Simulation summary

Task: estimate the DFT-PBEsol result for Ca2SiS4 (Fddd).
Answer: mean atomic volume 23.6 A^3/atom

Experimentally, Zn2In2S5 (R3m) has a volume of 22.00 Å³/atom (diffraction).
Q: What does rev-vdW-DF2 give for Zn2In2S5 (#160)?
A: The mean atomic volume is 22.2 A^3/atom.